compound	space group	functional	remark	result	measured
HfZr3Zn2	P4mm, tetragonal	PET-OMat-S (machine-learned potential)	-	elastic stiffness constant C44 66.15 GPa; Poisson's ratio (Hill) 0.317; longitudinal sound speed in the polycrystalline material 4.308 km/s; speed of sound (shear waves, polycrystal) 2.229 km/s; θ_D^el 272.1 K	-
Hg3Zn2Se5	R3m, rhombohedral	Stillinger-Weber (force field)	-	elastic stiffness constant C44 17.63 GPa; Poisson's ratio (Hill) 0.332; longitudinal sound speed in the polycrystalline material 3.463 km/s; speed of sound (shear waves, polycrystal) 1.739 km/s; θ_D^el 196.4 K	-
Mo2BP	P63/mmc, hexagonal	PET-OMAD-S (machine-learned potential)	-	elastic stiffness constant C44 173.9 GPa; Poisson's ratio (Hill) 0.322; longitudinal sound speed in the polycrystalline material 6.737 km/s; speed of sound (shear waves, polycrystal) 3.455 km/s; θ_D^el 494.2 K	-
In3Ga2As2Bi3	R3m, rhombohedral	GGA-PBEsol	-	elastic stiffness constant C44 17.20 GPa; Poisson's ratio (Hill) 0.317; longitudinal sound speed in the polycrystalline material 3.224 km/s; speed of sound (shear waves, polycrystal) 1.669 km/s; θ_D^el 176.2 K	-
FeIr2Mg3	P4/mmm	MACE-MPA-0 (machine-learned potential)	not the ground state	elastic stiffness constant C44 72.90 GPa; Poisson's ratio (Hill) 0.354	-
ZrAuCuAl	F-43m, cubic	GGA-PBEsol	-	elastic stiffness constant C44 43.97 GPa; direction-averaged ω_p 5.134 eV; directionally averaged resistivity–mean free path product 13.31 10⁻¹⁶ Ω m²; Poisson's ratio (Hill) 0.409; longitudinal sound speed in the polycrystalline material 4.389 km/s; speed of sound (shear waves, polycrystal) 1.719 km/s	-
Ca2GeSiN4	I-4, tetragonal	PET-OMAD-S+D3(BJ) (machine-learned potential)	-	elastic stiffness constant C44 93.48 GPa; Poisson's ratio (Hill) 0.287; longitudinal sound speed in the polycrystalline material 7.406 km/s; speed of sound (shear waves, polycrystal) 4.045 km/s; θ_D^el 585.3 K	-
Pb4SnSe2Te3	R3m, rhombohedral	GFN1-xTB (tight binding)	-	elastic stiffness constant C44 113.4 GPa; Poisson's ratio (Hill) 0.281; longitudinal sound speed in the polycrystalline material 4.296 km/s; speed of sound (shear waves, polycrystal) 2.371 km/s; θ_D^el 260.7 K	-
SnGeSi4	P3m1	GGA-PBEsol	-	elastic stiffness constant C44 44.76 GPa; Poisson's ratio (Hill) 0.230; estimated Vickers hardness (empirical correlation) 7.576 GPa; longitudinal sound speed in the polycrystalline material 6.208 km/s; speed of sound (shear waves, polycrystal) 3.676 km/s; θ_D^el 428.5 K	-
Na2BaSnCl6	R3, rhombohedral	PET-OMAD-S (machine-learned potential)	-	elastic stiffness constant C44 9.11 GPa; Poisson's ratio (Hill) 0.348; longitudinal sound speed in the polycrystalline material 3.160 km/s; speed of sound (shear waves, polycrystal) 1.526 km/s; θ_D^el 167.0 K	-
RuCoNiAl3	P3m1, trigonal	PET-OMat-S (machine-learned potential)	-	elastic stiffness constant C44 74.69 GPa; Poisson's ratio (Hill) 0.289; longitudinal sound speed in the polycrystalline material 6.648 km/s; speed of sound (shear waves, polycrystal) 3.621 km/s; θ_D^el 519.5 K	-
RbBaHgAs	F-43m, cubic	GGA-PBEsol	-	elastic stiffness constant C44 19.14 GPa; Poisson's ratio (Hill) 0.254; longitudinal sound speed in the polycrystalline material 2.799 km/s; speed of sound (shear waves, polycrystal) 1.607 km/s; θ_D^el 166.6 K	-
ZnPd5Al4	P4/mmm, tetragonal	PET-OMat-S (machine-learned potential)	-	elastic stiffness constant C44 75.38 GPa; Poisson's ratio (Hill) 0.362; longitudinal sound speed in the polycrystalline material 5.030 km/s; speed of sound (shear waves, polycrystal) 2.337 km/s; θ_D^el 321.1 K	-
Pb2MgS2Se	I4/mmm, tetragonal	PET-MAD-S 1.6 (machine-learned potential)	-	elastic stiffness constant C44 4.62 GPa; Poisson's ratio (Hill) 0.348	-
CdIn2GeAs4	I-42m, tetragonal	GGA-PBEsol	-	elastic stiffness constant C44 36.37 GPa; Poisson's ratio (Hill) 0.298; longitudinal sound speed in the polycrystalline material 4.107 km/s; speed of sound (shear waves, polycrystal) 2.205 km/s; θ_D^el 245.6 K	-
Ca2Rh3Zn	R-3m, rhombohedral	PET-MAD-S 1.6 (machine-learned potential)	-	elastic stiffness constant C44 39.40 GPa; Poisson's ratio (Hill) 0.321; longitudinal sound speed in the polycrystalline material 5.068 km/s; speed of sound (shear waves, polycrystal) 2.603 km/s; θ_D^el 333.5 K	-
CdSnSb2	I-42d	PET-OMAD-S (machine-learned potential)	-	elastic stiffness constant C44 27.68 GPa; Poisson's ratio (Hill) 0.296; longitudinal sound speed in the polycrystalline material 3.563 km/s; speed of sound (shear waves, polycrystal) 1.919 km/s; θ_D^el 196.4 K	-
AgScGeS4	I-4, tetragonal	PET-OMAD-S (machine-learned potential)	-	elastic stiffness constant C44 11.06 GPa; Poisson's ratio (Hill) 0.410; longitudinal sound speed in the polycrystalline material 3.211 km/s; speed of sound (shear waves, polycrystal) 1.255 km/s; θ_D^el 146.4 K	-
MnNi4	I4/m	MACE-MPA-0 (machine-learned potential)	-	elastic stiffness constant C44 117.9 GPa; Poisson's ratio (Hill) 0.293; longitudinal sound speed in the polycrystalline material 5.758 km/s; speed of sound (shear waves, polycrystal) 3.117 km/s; θ_D^el 461.0 K	-
BaCaPBr	R3m, rhombohedral	PET-OMat-S+D3(BJ) (machine-learned potential)	-	elastic stiffness constant C44 19.57 GPa; Poisson's ratio (Hill) 0.258; longitudinal sound speed in the polycrystalline material 3.881 km/s; speed of sound (shear waves, polycrystal) 2.216 km/s; θ_D^el 232.9 K	-
TiV4Mo3	P4/mmm, tetragonal	PET-OMat-S (machine-learned potential)	-	elastic stiffness constant C44 14.88 GPa; Poisson's ratio (Hill) 0.428	-
VCrW	I4mm, tetragonal	SevenNet-l3i5 (machine-learned potential)	-	elastic stiffness constant C44 44.87 GPa; Poisson's ratio (Hill) 0.401; longitudinal sound speed in the polycrystalline material 4.965 km/s; speed of sound (shear waves, polycrystal) 2.016 km/s; θ_D^el 284.6 K	-
KCdSb	P4/nmm, tetragonal	PET-OMAD-S (machine-learned potential)	-	elastic stiffness constant C44 10.28 GPa; Poisson's ratio (Hill) 0.264; longitudinal sound speed in the polycrystalline material 2.858 km/s; speed of sound (shear waves, polycrystal) 1.619 km/s; θ_D^el 170.7 K	longitudinal speed of sound = 2.688 km/s (tetragonal, ceramic, 300 K, ultrasonic echometer), transverse speed of sound = 1.565 km/s (tetragonal, ceramic, 300 K, ultrasonic echometer)
Ga5P2AsSb2	R3m, rhombohedral	MACE-MPA-0 (machine-learned potential)	-	elastic stiffness constant C44 27.78 GPa; Poisson's ratio (Hill) 0.284; estimated Vickers hardness (empirical correlation) 4.571 GPa; longitudinal sound speed in the polycrystalline material 4.534 km/s; speed of sound (shear waves, polycrystal) 2.491 km/s; θ_D^el 283.4 K	-
Cd4SSe2Te	R3m	GGA-PBEsol	-	elastic stiffness constant C44 12.93 GPa; Poisson's ratio (Hill) 0.364; longitudinal sound speed in the polycrystalline material 3.552 km/s; speed of sound (shear waves, polycrystal) 1.643 km/s; θ_D^el 180.0 K	-
VGaFe2	P4/mmm, tetragonal	SevenNet-l3i5 (machine-learned potential)	-	elastic stiffness constant C44 75.90 GPa; Poisson's ratio (Hill) 0.392; longitudinal sound speed in the polycrystalline material 5.573 km/s; speed of sound (shear waves, polycrystal) 2.351 km/s; θ_D^el 346.1 K	-
Ca4SbTe2Cl	I4/mmm	PET-MAD-S 1.6 (machine-learned potential)	-	elastic stiffness constant C44 20.20 GPa; Poisson's ratio (Hill) 0.211; longitudinal sound speed in the polycrystalline material 4.226 km/s; speed of sound (shear waves, polycrystal) 2.558 km/s; θ_D^el 266.9 K	-
Ca3AuAl3Si2	P-62m, hexagonal	GGA-PBEsol	-	elastic stiffness constant C44 71.13 GPa; Poisson's ratio (Hill) 0.183; longitudinal sound speed in the polycrystalline material 6.008 km/s; speed of sound (shear waves, polycrystal) 3.740 km/s; θ_D^el 453.4 K	-
Na6S2Se	I4/mmm, tetragonal	PET-OMat-S (machine-learned potential)	-	elastic stiffness constant C44 14.05 GPa; Poisson's ratio (Hill) 0.248; longitudinal sound speed in the polycrystalline material 4.546 km/s; speed of sound (shear waves, polycrystal) 2.632 km/s; θ_D^el 298.9 K	-
ScCuSSe	P3m1, trigonal	PET-OMat-S+D3(BJ) (machine-learned potential)	-	elastic stiffness constant C44 15.85 GPa; Poisson's ratio (Hill) 0.367; longitudinal sound speed in the polycrystalline material 5.072 km/s; speed of sound (shear waves, polycrystal) 2.328 km/s; θ_D^el 291.8 K	-
BaCaAu2Ag2	P-3m1, trigonal	SevenNet-l3i5 (machine-learned potential)	-	elastic stiffness constant C44 9.99 GPa; Poisson's ratio (Hill) 0.368; longitudinal sound speed in the polycrystalline material 2.839 km/s; speed of sound (shear waves, polycrystal) 1.298 km/s; θ_D^el 145.8 K	-
Zr2CS	R3m, rhombohedral	GGA-PBEsol	-	elastic stiffness constant C44 147.7 GPa; Poisson's ratio (Hill) 0.216; longitudinal sound speed in the polycrystalline material 7.463 km/s; speed of sound (shear waves, polycrystal) 4.491 km/s; θ_D^el 599.6 K	-